{"formula": "SrNbO2Te", "sg": "No. 123", "xc": "PBE", "remark": "doubtful: it includes the strain energy of another functional's geometry", "formation energy from the elements [eV atom⁻¹]": -1.68}
{"formula": "In2Al4P3As3", "sg": "No. 8", "xc": "WC", "remark": "doubtful", "m_e* [m_e]": 0.33}
{"formula": "zinc-blende gallium arsenide", "case": "under uniaxial strain of +2% in the [110] direction", "xc": "SevenNet-0 (machine-learned potential)", "frequency of the lowest Γ-point optical mode (negative values denote imaginary frequencies) [cm-1]": 213.6}
{"formula": "Cs3CuO", "sg": "No. 194", "case": "under uniaxial strain of -1% in the [1-100] direction", "xc": "PET-OMAD-S+D3(BJ) (machine-learned potential)", "cell volume per atom [Å^3/atom]": 32.7}
{"formula": "Ge3Si11", "sg": "No. 44", "case": "under uniaxial strain of -1.5% in the [100] direction", "xc": "r2SCAN", "remark": "doubtful", "m_e* [m_e]": 0.27}
{"formula": "Co2Pt3Si10", "sg": "No. 139", "case": "under biaxial strain of +2.4% in the (001) plane, other dimensions fixed", "xc": "PBEsol", "calculated band-gap energy [eV]": 0.00}
{"formula": "ZnInAlS4", "sg": "I-4", "xc": "LDA", "remark": "doubtful", "hole eff. mass (directional harmonic avg.) [m_e]": 0.433}
{"formula": "LiNO3 (lithium nitrate)", "sg": "No. 160", "xc": "PBE+D3", "hole eff. mass (directional harmonic avg.) [m_e]": 1.937}
{"formula": "ordered Hf0.5Zr0.5O2", "sg": "No. 11", "case": "under biaxial strain of -1.5% in the (010) plane, other dimensions fixed", "xc": "PBE", "calculated direct band gap [eV]": 4.334}
{"formula": "Pb2AlTaO6", "sg": "No. 225", "xc": "PBE", "formation energy from the elements [eV atom⁻¹]": -2.19}
{"formula": "Au4Ge3", "sg": "No. 166", "xc": "PBE+D3", "remark": "doubtful: it relaxed to a cell whose proportions differ from the given one's by over 8%", "density of states within about 0.2 eV of the Fermi energy [states/eV per atom]": 0.399}
{"formula": "MnFeNi6", "sg": "No. 123", "xc": "MEAM (force field)", "frequency of the lowest Γ-point optical mode (negative values denote imaginary frequencies) [cm-1]": 151.6}
{"formula": "Bi6Te5Se", "sg": "No. 156", "case": "under biaxial strain of -3% in the (0001) plane", "xc": "GFN1-xTB (tight binding)", "ΔE vs. the undeformed cell [meV per atom]": 9.205, "average of the two in-plane principal stresses (tension taken as positive) [GPa]": -1.642}
{"formula": "ordered GaTe0.5Se0.5", "sg": "No. 57", "xc": "PBEsol", "remark": "doubtful: it includes the strain energy of another functional's geometry", "formation energy from the elements [eV atom⁻¹]": -0.32}
{"formula": "BN (boron nitride)", "sg": "No. 187", "xc": "LDA", "cell volume per atom [Å^3/atom]": 8.5, "experimental value": "BN (F-43m): volume = 5.91 Å³/atom (diffraction)"}
{"formula": "Ba2OsAlSe6", "sg": "No. 225", "xc": "MACE-MPA-0 (machine-learned potential)", "formation energy from the elements [eV atom⁻¹]": -0.82}